Simulation summary

GeSb2Se2Te2 (space group R3m), sheet, 1 layer
functional: LAK
theoretical min. direct gap: 0.940 eV

CsLiO4Te(100) (space group I-4, No. 82), 12.1 Å film
functional: PBE
mean nearest-neighbour distance: 2.013 Å
slab thickness between the outermost nuclei: 10.99 Å
shortest nearest-neighbor distance: 1.826 Å

MgO, (001) film, about 8 Å thick, with Zn for the outermost Mg
functional: r2SCAN
mean nearest-neighbour distance: 2.098 Å
height difference Δz between the highest and lowest atoms: 6.396 Å
distance from a substituent to the closest unsubstituted atom of the slab: 2.098 Å

InN2Sc (space group R-3m, No. 166), neutral vacancy on the Sc sublattice, 32-atom cell, from the pure elements
functional: BLYP
remark: doubtful: it includes the strain energy of another functional's geometry
energy of formation: 8.44 eV

HfTa2Ge2Si4 (space group C222), (001) surface, 6.7 Å film
functional: optB86b-vdW
remark: doubtful: it includes the strain energy of another functional's geometry
γ_surf: 2.69 J/m²

WMoS2Se2 (space group P3m1), neutral Se-on-W antisite (next to 6 S), 36-atom cell
functional: PBE
total spin magnetic moment of the cell: 0.000 μB
maximum spin magnetic moment on a single atom: 0.000 μB

AuIn3Sn(010) (space group Cm, No. 8), 7.0 Å film
functional: PBEsol
mean nearest-neighbour distance: 2.917 Å
slab thickness between the outermost nuclei: 5.300 Å
shortest nearest-neighbor distance: 2.815 Å

AlGa2Li3S6 (space group C2, No. 5), ultrathin sheet, 3 layers
functional: PBE+D3(BJ)
mean nearest-neighbour distance: 2.325 Å
height difference Δz between the highest and lowest atoms: 12.60 Å
average spacing between adjacent layers: 4.973 Å

beta-Ge3N4 (space group P63/m, No. 176), neutral vacancy on the N sublattice (site 1 of 2), 28-atom cell, Ge-rich
functional: MACE-MPA-0 (machine-learned potential)
energy of formation: 1.74 eV

AgCl, (001)-oriented slab, about 11 Å thick, with Li for the outermost Ag
functional: PBE0@PBE
theoretical band gap: 4.28 eV

N4NbTa3 (space group C2, No. 5)
functional: r2SCAN
mass density: 13.25 g/cc
mean nearest-neighbour distance: 2.216 Å
a-axis length: 4.109 Å
unit-cell edge length b: 10.27 Å
cell parameter along the c axis: 4.109 Å
∠(a, c) of the conventional cell: 90.03 deg

Hf3Zr2Se10 (space group P-3m1), neutral Zr vacancy, 45-atom cell, from the pure elements
functional: MACE-MPA-0+D3(BJ) (machine-learned potential)
energy of formation: 7.39 eV

CaF2I2Sn (space group P4mm, No. 99)
functional: HSE06@PBE
theoretical band gap: 2.86 eV

AlO3Sc (space group R-3c, No. 167)
functional: PBE
orientationally averaged effective hole mass (harmonic average): 0.931 m₀
frequency of the highest optical mode at Γ in the computed cell: 726.2 cm⁻¹

Ga2SSb2SeTe4 (space group Imm2, No. 44)
functional: PBEsol
remark: doubtful: the cell and its end members may not have kept one structure
mixing enthalpy with respect to Imm2 GaSbSeTe2 and Imm2 GaSbSTe2: -6.372 meV atom⁻¹

Cd2Mg2S3Te (space group Pm, No. 6)
functional: PET-MAD-S 1.6 (machine-learned potential)
bulk modulus: 52 GPa

GeHf2O8Sn (space group P2, No. 3)
functional: PBEsol
ΔHf: -2.67 eV atom⁻¹

Te4TiV (space group P2/m, No. 10), ultrathin sheet, 1 layer
functional: PBE+D3(BJ)
density of states within about 0.2 eV of the Fermi energy: 0.557 states/eV per atom
near-EF spin polarization: 30.02 %
maximum spin magnetic moment on a single atom: 1.282 μB

Al2AsP(11-20) (space group P3m1, No. 156), 3.9 Å film
functional: HSE06@PBE
theoretical min. direct gap: 3.030 eV

AgAlLi2 (space group F-43m, No. 216), neutral vacancy on the Li sublattice (next to 4 Ag and 4 Li), 32-atom cell
functional: PBEsol
average outward displacement of the defect's nearest neighbors: -0.121 Å
largest host-atom relaxation distance: 0.224 Å

C2GeSn3(11-20) (space group P3m1, No. 156), 7.6 Å film
functional: PBEsol
remark: doubtful: it includes the strain energy of another functional's geometry
γ_surf: 0.88 J/m²

AlPt, (110)-oriented slab, about 13 Å thick, with Ga for the outermost Al
functional: PBEsol
mean nearest-neighbour distance: 2.593 Å
height difference Δz between the highest and lowest atoms: 11.16 Å
distance from a substituent to the closest unsubstituted atom of the slab: 2.661 Å

Hg2SSe(11-20) (space group P3m1, No. 156), 4.3 Å film
functional: PBEsol+D3
γ_surf: 0.37 J/m²

GaInP2 (space group P3m1, No. 156)
functional: HSE06@PBE
theoretical min. direct gap: 1.179 eV
measured: GaInP2 (alloy, F-43m): band gap = 1.9 eV (295 K)

Al3GaN4 (space group Cm, No. 8), neutral vacancy on the N sublattice (site 2 of 4), under -2.25% of biaxial strain in the (001) plane ({10-11} on the underlying hexagonal axes), 32-atom cell, from the pure elements
functional: PBEsol
energy of formation: 4.95 eV

Sb2V3 (space group R-3m, No. 166)
functional: PBEsol
V/N: 17.3 A^3/atom

RhPbBi (space group Ima2), (010) surface, 10.1 Å film
functional: PBEsol
density of states within about 0.2 eV of the Fermi energy: 0.669 states/eV per atom

PbGe3 (space group Cmcm)
functional: r2SCAN
ΔHf: 0.15 eV atom⁻¹

In4SSe3 (space group C2/m, No. 12), ultrathin sheet, 1 layer
functional: revPBE+D3
electron effective mass: 0.21 m₀

chalcopyrite MgN2Si (space group I-42d, No. 122)
functional: r2SCAN+SOC
ΔHf: -1.34 eV atom⁻¹

BaCaO8W2 (space group I-4, No. 82)
functional: PBEsol
mass density: 6.355 g/cc
mean nearest-neighbour distance: 1.920 Å
a-axis length: 5.440 Å
cell parameter along the c axis: 11.89 Å
average distance between Ca and its 8 nearest neighbours: 2.532 Å
average distance between Ba and its 8 nearest neighbours: 2.661 Å

TiN (space group P-6m2), (11-20) surface, 10.1 Å film
functional: PBE
E_vac − EF: 3.50 eV
measured: TiN (Fm-3m): work function = 3.75 eV